DFT results

Compound, Symmetry, Case, experiment, Theory, Remark, Result
K2SnGeBr6, Pm, -, -, DFT (PBEsol), -, E_form -1.2 eV per atom
Ba4Se3O, Pm-3m, -, -, MACE-MPA-0 (machine-learned potential), -, volume per atom 34 Å3/atom
ordered MoTe1.5S0.5, -, "nanosheet, biaxially strained in plane by +4.8%", -, DFT (r2SCAN), -, E(ε) − E(0) 54.61 meV/atom; mean normal membrane stress (tension positive) 4.834 N/m
Y2Sc2InN5, R3m, -, -, DFT (PBEsol), -, E_form -1.5 eV per atom
SrSnHf2O6, P4/mmm, -, -, MACE-MPA-0 (machine-learned potential), -, elastic stiffness coefficient c44 48.74 GPa; ν_H 0.305; longitudinal wave speed c_L in a polycrystal 5.885 km/s; shear sound speed (polycrystalline) 3.118 km/s; Θ_D (elastic) 428.5 K
Ni6GeSi, P4/mmm, "+2% biaxial strain in the (001) plane, other dimensions held", -, DFT (LDA), -, calculated band gap 0.0 eV
InTe, Fm-3m, -, "a = 6.18 Å (cubic rocksalt, 300 K, powder X-ray diffraction); InTe (tetragonal, I4/mcm): density = 6.29 g/cm³", DFT (PBE), -, unit-cell edge length a 6.264 Å; density 6.551 g/cm^3; nearest-neighbor distance averaged over all atoms 3.132 Å; minimum pair distance r_min around In sites 3.132 Å
Na4AlVO6, F222, -, -, SevenNet-l3i5 (machine-learned potential), -, volume per atom 11 Å3/atom
rocksalt LiH, -, -, "static permittivity = 12.9 (298 K, lithium-7 isotope)", DFT (PBEsol), -, static k value 14
PtSb, P63/mmc, cell parameters taken from PtBi, -, DFT (r2SCAN), -, mean density of states in a window of roughly ±0.2 eV centred on E_F 0.467 states/eV per atom; average Fermi velocity 8.063 10⁵ m/s
MnFeC2O6, R-3, ε_biax = -1.5% in the (0001) plane, -, DFT (PBE), -, strain perpendicular to the (0001) plane 1.634 %
ordered MoS1.25Te0.75, Pm, -, -, HSE06@PBE, -, calculated band gap 0.7 eV
V4CN3, Pm-3m, -, -, SevenNet-l3i5 (machine-learned potential), -, bulk modulus K 317 GPa
GeSe, -, "nanosheet, ε_yy = +1.6%, other strain components zero, y in-plane and ⊥ shortest lattice vector", -, HSE06@PBE, doubtful, electron affinity (EA) 3.6 eV
SnSi3CGe3, Pmm2, ε_biax = -3.6% in the (001) plane, -, rSCAN, -, mean density of states in a window of roughly ±0.2 eV centred on E_F 0.124 states/eV per atom
MgZn5O6, C222, -, -, rigid-ion Morse (force field), -, volume per atom 12 Å3/atom
TlLuO2, R-3m, -, -, DFT (PBE), -, effective mass of electrons 0.61 m₀
ordered Al0.5Ga1.5O3, R3, ε_biax = +0.8% in the (10-10) plane, -, DFT (PBEsol), -, lattice constant c 13.45 Å; density 5.791 g/cm^3; nearest-neighbor distance averaged over all atoms 1.911 Å; shortest O nearest-neighbour distance 1.883 Å; maximum first-shell bond length around oxygen 2.117 Å; strain perpendicular to the (10-10) plane -0.594 %
Cd3SeTe2, Cm, +0.5% axial strain in the [001] direction, -, bond-order (force field), -, volume per atom 32 Å3/atom
NaAg2PS4, P-421m, -, -, DFT (PBE), doubtful: it includes the strain energy of another functional's geometry, relative energy vs. I-42m ordering 44.04 meV/atom
CdCl2-type NiCl2, -, -, -, rVV10, without LO-TO splitting, highest Γ-point phonon frequency 257 cm^-1
Ce4AuPdCu2, Pmmm, under 4 GPa, -, DFT (PBE), -, volume per atom 20 Å3/atom
cubic GeTe, Fm-3m, -, "GeTe (amorphous): optical gap = 0.7 eV (298 K, Tauc extrapolation, optical absorption)", HSE03, -, calculated band gap 0.6 eV
SnSi2O6, C2, ε_biax = -0.75% in the (001) plane, -, rigid-ion Morse (force field), -, volume per atom 15 Å3/atom